Computed values

At the r2SCAN level, V2CSe2 (P-3m1) shows a B_0 of 49 GPa.
At the r2SCAN level, Si2O3S2 (C2/c) shows a B_0 of 27 GPa.
According to r2SCAN+U, K2CoTe3O12 (R-3m) has a B_0 of 122 GPa.
At the r2SCAN+rVV10 level, CuGeAsTe (P2/m) shows a B_0 of 58 GPa.
According to r2SCAN, Cs2GaAlTi2O8 (P21) has a B_0 of 35 GPa.
At the r2SCAN level, TlCo2PtO6 (Cmcm) shows a B_0 of 69 GPa.
At the r2SCAN level, Fe3CoRh4 (Im-3m) shows a B_0 of 215 GPa.
According to PBEsol, Ni3ZnN (Pm-3m) has a B_0 of 223 GPa.
According to r2SCAN+rVV10, K2VSbSe2S3 (Ama2) has a B_0 of 16 GPa.
According to r2SCAN, Ca6RuO8 (Fm-3m) has a B_0 of 113 GPa.
At the r2SCAN+rVV10 level, 1T-Ta2CS2 (P-3m1) shows a B_0 of 78 GPa.
According to r2SCAN, ThIr2As (Cmcm) has a B_0 of 185 GPa.
According to r2SCAN, Sr2CeRuO6 (P21/c) has a B_0 of 146 GPa.
At the PBEsol level, Ba2Zr6N9 (P-31m) shows a B_0 of 158 GPa.
At the r2SCAN+rVV10 level, Ga2AsP (Pmc21) shows a B_0 of 82 GPa.
At the r2SCAN level, CaY4AgAlBi (Fmmm) shows a B_0 of 55 GPa.
According to r2SCAN+D4, Y6AuTe5 (P-3m1) has a B_0 of 66 GPa.
At the r2SCAN level, Hf2TaC3 (I4/mmm) shows a B_0 of 276 GPa.
At the r2SCAN level, La3Cu3Sb4 (I-43d) shows a B_0 of 74 GPa.
At the r2SCAN level, GaAl3O6 (P21) shows a B_0 of 250 GPa.
At the r2SCAN level, Pt4Cu2ZnAl (P4/mmm) shows a B_0 of 210 GPa.
According to r2SCAN, Sr3LaAs2Te (C2) has a B_0 of 40 GPa.
According to r2SCAN, CoBe4Si (F-43m) has a B_0 of 166 GPa.
According to r2SCAN+rVV10, Cs2C14Te3 (P-1) has a B_0 of 58 GPa.
At the r2SCAN+rVV10 level, Cu3Sn (P63/mmc) shows a B_0 of 132 GPa. In the lab, Cu3Sn (Pmmn) shows a bulk modulus of 113.8 GPa (ultrasonic pulse-echo).
According to r2SCAN, CdZnSn2N4 (Pmn21) has a B_0 of 142 GPa.
According to r2SCAN, Mg2Au3TaO6 (C2/m) has a B_0 of 139 GPa.
At the r2SCAN level, Mo2GaB2 (Pmmn) shows a B_0 of 257 GPa.
According to r2SCAN, Sc2Ge2Te5 (P-3m1) has a B_0 of 27 GPa.
At the r2SCAN+rVV10 level, BeSiAs2 (P-4m2) shows a B_0 of 87 GPa.
According to r2SCAN, RbMnZnAs2 (I-4m2) has a B_0 of 31 GPa.
According to r2SCAN, Ni8Ir15Au4 (C2/m) has a B_0 of 255 GPa.